DFT results

ScAlO3 (space group R3c), (0001)-plane biaxial strain: +1.5%
functional: SevenNet-0 (machine-learned potential)
strain energy Es: 5.850 meV atom⁻¹
mean in-plane normal stress in the tension-positive convention: 6.159 GPa

LiAuO (space group Fddd), -0.75% uniaxial strain along [100]
functional: MACE-MPA-0 (machine-learned potential)
mean atomic volume: 13.2 Å3/atom

Zn6S5Te (space group P3m1)
functional: DFT-PBE
mean atomic volume: 21.7 Å3/atom

SrNi2GaSi (space group I4mm)
functional: PET-OMat-S (machine-learned potential)
mean atomic volume: 17.6 Å3/atom

B2 TiRu
functional: MACE-MPA-0 (machine-learned potential)
compression modulus: 232 GPa

w-BN
functional: DFT-PBE
elastic tensor component C33: 1014 GPa
elastic tensor component C44: 330.5 GPa
Poisson's ratio (Voigt–Reuss–Hill average): 0.118
HV (empirical estimate): 57.85 GPa
polycrystalline longitudinal sound velocity: 16.01 km s⁻¹
polycrystalline transverse sound velocity: 10.54 km s⁻¹
lab value: Knoop hardness = 3400 kgf/mm² (wurtzite), longitudinal speed of sound = 16000 m/s (wurtzite, orientational average, inelastic X-ray scattering), transverse speed of sound = 11.45 km/s (wurtzite, orientational average, inelastic X-ray scattering); BN (cubic, F-43m): Poisson's ratio = 0.12

Al4Ga3As7 (space group R3m), +0.75% [1-100]/[0001] shear strain
functional: DFT (LDA)
computed E_gap: 0.60 eV

TiNbN2 (space group P-6m2)
functional: RPBE
DOS near EF (about ±0.2 eV): 0.462 states/eV per atom
average electron speed at the Fermi level: 3.672 10⁵ m/s

HfWO5 (space group Pmma), at 10 GPa
functional: WC
mean atomic volume: 12.0 Å3/atom

TiTa (space group Cmmm), on the lattice of TiMo
functional: DFT-PBE
computed E_gap: 0.00 eV

LaNbO4 (space group P-4m2), at the lattice parameters of YNbO4
functional: SCAN
computed E_gap: 1.46 eV
lab value: LaNbO4 (C2/c): optical gap = 4.35 eV (from a fit that allows for excitons, at an unstated temperature, by diffuse reflectance, on a powder)

ScIn2GaO6 (space group R3)
functional: r2SCAN+D3(BJ)
Debye characteristic temperature from elastic data: 518.9 K

Ge2MoCrTe6, two-dimensional structure, uniaxial strain εyy = +2%, y in-plane and ⊥ shortest lattice vector
functional: rSCAN
total magnetic moment per atom: 0.60 Bohr magnetons per atom

HfSeO, two-dimensional structure, biaxial in-plane strain ε = +2%
functional: CHGNet 0.3.0+D3(BJ) (machine-learned potential)
strain energy Es: 9.615 meV atom⁻¹
mean in-plane 2D stress (positive = tensile): 2.119 N/m

Pb3ZrTi2O9 (space group Pmm2), (001)-plane biaxial strain: +1%
functional: DFT-PBEsol
computed lowest direct bandgap: 2.257 eV

Pt4GeSi3 (space group Cm)
functional: PET-OMat-S (machine-learned potential)
lowest optical phonon frequency at Γ (imaginary shown as negative): -30.68 1/cm